DFT results

AgBSe₂ (I-42d, No. 122) by r2SCAN+rVV10 -> magnetic moment 0.00 μB/atom
Gd₂O₃ (R-3, No. 148) by r2SCAN -> V/N 15.8 Å3/atom [lab value: Gd2O3 (Ia-3): volume 15.70 Å³/atom (diffraction)]